WCr2PtC in P4/mmm by MACE-MPA-0 (machine-learned potential) => formation energy -0.14 eV/atom
Ca4SbBr5 in C2/m by HSE06 => theoretical band gap 2.15 eV
C8H6Br4 in P-1 by r2SCAN+D3(BJ) => lattice constant a 4.305 Å, lattice constant b 7.375 Å, lattice constant c 8.751 Å, density 2.665 g/cm³, mean distance to the nearest neighbour 1.343 Å [experimental value: a = 4.354, b = 7.367, c = 8.714 Å (single crystal, 100 K, single-crystal X-ray diffraction, on the paper's own axes)]
Ta3N5 in Cmcm, -0.5% biaxial strain in the (100) plane by HSE06 => theoretical smallest direct gap 2.425 eV
stannite-type CuMn2InSe4, [110] axis strained uniaxially by +0.5% by r2SCAN+rVV10 => magnetic moment 0.00 μB/atom
Ni7Cu2 in P-62m by HSE06 (remark: doubtful) => volume 11.5 Å³/atom
PdSnSe3 in C2/m by r2SCAN (remark: doubtful: it includes the strain energy of another functional's geometry) => formation energy -0.39 eV/atom
Mn2IrCo3Ga2 in P-4m2 by rev-vdW-DF2 => density of states within about 0.2 eV of the Fermi level 0.576 states/eV per atom, spin polarisation near the Fermi level 76.34 %, largest spin moment on one atom 2.804 μB
Cs3KAg2As2 in Pm by rMGGAC => hole mass (harmonic mean over directions) 2.166 m_e
Mo4Co3Pt3 in P3m1 by r2SCAN => formation energy 0.10 eV/atom
Pb2Zn2SSe3 in R3m by HSE06 => theoretical smallest direct gap 1.721 eV
Ti5WCo4 in P4/mmm by PET-OMat-S (machine-learned potential) => volume 13.8 Å³/atom
La2CdZnP2O2 in P-4m2 by sX-LDA => theoretical smallest direct gap 1.534 eV
Mg2TiSiN4 in Pm by r2SCAN => volume 11.5 Å³/atom
CeAu2Si2 in I4/mmm, keeping the CeCu2Si2 lattice by PBEsol => mean distance to the nearest neighbour 2.444 Å, mean distance from the Au site to its 4 nearest neighbours 2.425 Å
CdMg7S6Se2 in P3m1 by PBEsol => theoretical smallest direct gap 2.286 eV